hexagonal MoRu4 in P-6m2, +1% isotropic strain within the (0001) plane / DFT (PBEsol) / density of states within about 0.2 eV of the Fermi level: 0.946 states/eV per atom / energy relative to the unstrained cell: 5.237 meV/atom / mean in-plane stress, positive in tension: 6.156 GPa
rhombohedral Ni2H in R-3m / DFT (PBE) / density of states within about 0.2 eV of the Fermi level: 1.167 states/eV per atom / mean Fermi velocity: 2.146 10⁵ m/s / spin polarisation near the Fermi level: -53.41 % / largest spin moment on one atom: 0.215 μB
hexagonal ordered Sn0.5Ge0.5 in P63mc / MS2 (remark: doubtful) / density of states within about 0.2 eV of the Fermi level: 0.023 states/eV per atom
trigonal NbMoN2 in P3m1 / DFT (PBEsol) / density of states within about 0.2 eV of the Fermi level: 0.596 states/eV per atom / mean Fermi velocity: 3.183 10⁵ m/s
monoclinic ordered HfNiGe0.5Si1.5 in Pm, +2% [100] uniaxial strain / TPSS / density of states within about 0.2 eV of the Fermi level: 0.538 states/eV per atom
monoclinic ordered RuNiSi0.5Ge1.5 in Pm / DFT (PBE) (remark: doubtful) / density of states within about 0.2 eV of the Fermi level: 0.240 states/eV per atom
orthorhombic ferric vanadate (FeVO4) in Cmmm / DFT (LDA) / density of states within about 0.2 eV of the Fermi level: 0.727 states/eV per atom / spin polarisation near the Fermi level: -62.14 % / largest spin moment on one atom: 1.286 μB [experiment: FeVO4 (P-1): ordered moment = 4.51 μB (for Fe, the largest of three sites, along the ellipse's major axis, at 2 K, by neutron diffraction)]
ReSSe, freestanding sheet / DFT (PBEsol) / density of states within about 0.2 eV of the Fermi level: 0.443 states/eV per atom
tetragonal RuCoAl2 in P4/mmm, uniaxial [110] strain of +2%, laterally clamped / DFT (r2SCAN) / density of states within about 0.2 eV of the Fermi level: 0.449 states/eV per atom / mean Fermi velocity: 5.172 10⁵ m/s
TiAl3-type Pd3In in I4/mmm, input structure: variant 2 in space group I4/mmm / DFT (PBEsol) / density of states within about 0.2 eV of the Fermi level: 0.417 states/eV per atom / mean Fermi velocity: 6.319 10⁵ m/s / shear modulus (Hill average): 52.44 GPa / Young's modulus (Hill average): 142.9 GPa / elastic constant C11: 225.5 GPa / elastic constant C12: 128.3 GPa
CoPtNi2 in R-3m / DFT (PBE) / density of states within about 0.2 eV of the Fermi level: 1.191 states/eV per atom / mean Fermi velocity: 3.140 10⁵ m/s / spin polarisation near the Fermi level: -71.06 % / largest spin moment on one atom: 1.835 μB
B2 NiTi in Pm-3m / DFT (r2SCAN) / density of states within about 0.2 eV of the Fermi level: 1.267 states/eV per atom / mean Fermi velocity: 3.579 10⁵ m/s
rhombohedral Ti4C3 in R-3m, (10-10) biaxial strain, ε∥ = +3%, ε⊥ = 0 / DFT (LDA) / density of states within about 0.2 eV of the Fermi level: 0.794 states/eV per atom
α-titanium in P63/mmc / rev-vdW-DF2 / density of states within about 0.2 eV of the Fermi level: 1.086 states/eV per atom / mean Fermi velocity: 2.727 10⁵ m/s / shear modulus (Hill average): 39.67 GPa / Young's modulus (Hill average): 107.0 GPa / elastic constant C11: 170.3 GPa / elastic constant C12: 98.27 GPa [experiment: shear modulus = 45 GPa (polycrystal, 298 K, commercial purity, grade 1, typical, torsion), Young's modulus = 110 GPa (approximate), C11 = 162.4 GPa (α, hexagonal close-packed, single crystal, 298 K, adiabatic), C12 = 92 GPa (α, hexagonal close-packed, single crystal, 298 K, adiabatic)]
orthorhombic ordered Zr0.5Ti0.5Si2 in Amm2, -3.6% isotropic strain within the (100) plane / DFT (PBEsol) / density of states within about 0.2 eV of the Fermi level: 0.236 states/eV per atom / energy relative to the unstrained cell: 34.31 meV/atom / mean in-plane stress, positive in tension: -10.52 GPa
tetragonal Co2HfSi2 in I4/mmm, +1.6% isotropic strain within the (001) plane / DFT (PBEsol) / density of states within about 0.2 eV of the Fermi level: 0.589 states/eV per atom / energy relative to the unstrained cell: 7.193 meV/atom / mean in-plane stress, positive in tension: 5.019 GPa
hexagonal ScBN2 in P-6m2 / DFT (r2SCAN) / density of states within about 0.2 eV of the Fermi level: 0.329 states/eV per atom / mean Fermi velocity: 1.919 10⁵ m/s
Cd3SnSe4 in Cmmm, on the lattice of Cd3ZnSe4 / DFT (PBEsol) / density of states within about 0.2 eV of the Fermi level: 0.158 states/eV per atom
trigonal In2NiSn in P3m1, under 8 GPa pressure / WC / density of states within about 0.2 eV of the Fermi level: 0.505 states/eV per atom
Mo in Im-3m / DFT (r2SCAN) / density of states within about 0.2 eV of the Fermi level: 0.562 states/eV per atom / mean Fermi velocity: 8.280 10⁵ m/s / shear modulus (Hill average): 123.2 GPa / Young's modulus (Hill average): 321.1 GPa / elastic constant C11: 487.8 GPa / elastic constant C12: 164.4 GPa [experiment: shear modulus = 117 GPa (297 K), Young's modulus = 332 GPa (nanoindentation), C11 = 465 GPa (body-centered cubic, quoted earlier experiment), C12 = 158 GPa (single crystal, 300 K)]
ordered NbS1.5Se0.5, freestanding sheet, both in-plane lattice constants changed by +1.2% / DFT (LDA) / density of states within about 0.2 eV of the Fermi level: 0.823 states/eV per atom / energy relative to the unstrained cell: 3.408 meV/atom / mean in-plane stress, positive in tension: 1.641 N/m
CrB in Cmcm / revPBE / density of states within about 0.2 eV of the Fermi level: 0.662 states/eV per atom / mean Fermi velocity: 3.412 10⁵ m/s
rhombohedral Mo2CoNiSi2 in R-3m, uniaxial [11-20] strain of +1.5%, laterally clamped / DFT (PBEsol) / density of states within about 0.2 eV of the Fermi level: 0.668 states/eV per atom / energy relative to the unstrained cell: 2.515 meV/atom / uniaxial stress, positive in tension: 3.971 GPa
rock-salt zinc telluride in Fm-3m / DFT (PBE) / density of states within about 0.2 eV of the Fermi level: 0.504 states/eV per atom / mean Fermi velocity: 6.293 10⁵ m/s
rock-salt TiN in Fm-3m, at 10 GPa / DFT (LDA) / density of states within about 0.2 eV of the Fermi level: 0.380 states/eV per atom / mean Fermi velocity: 7.615 10⁵ m/s
alpha-MoSi2 in I4/mmm, +2.4% uniaxial strain along [001], other dimensions held / DFT (PBE) / density of states within about 0.2 eV of the Fermi level: 0.106 states/eV per atom / energy relative to the unstrained cell: 10.88 meV/atom / uniaxial stress, positive in tension: 10.54 GPa
tetragonal Ti2Ir3Pt3B2 in P4mm / PBE+rVV10L / density of states within about 0.2 eV of the Fermi level: 0.504 states/eV per atom
hexagonal WTaS4 in P-6m2 / TPSS / density of states within about 0.2 eV of the Fermi level: 0.384 states/eV per atom
ordered Hf0.5Zr0.5SnTe4, freestanding sheet / DFT (LDA) / density of states within about 0.2 eV of the Fermi level: 0.371 states/eV per atom
hexagonal Ir2Si in P63/mmc, under 20 GPa pressure / DFT (PBEsol) / density of states within about 0.2 eV of the Fermi level: 0.441 states/eV per atom
HfMoN2 in P-6m2 / DFT (LDA) / density of states within about 0.2 eV of the Fermi level: 0.433 states/eV per atom
rhombohedral CoHfO3 in R3c, with the lattice vectors of MnHfO3 / DFT (PBE) (remark: doubtful: the run may have ended in a false, metastable or unconverged electronic or spin state) / density of states within about 0.2 eV of the Fermi level: 1.133 states/eV per atom / largest spin moment on one atom: 2.402 μB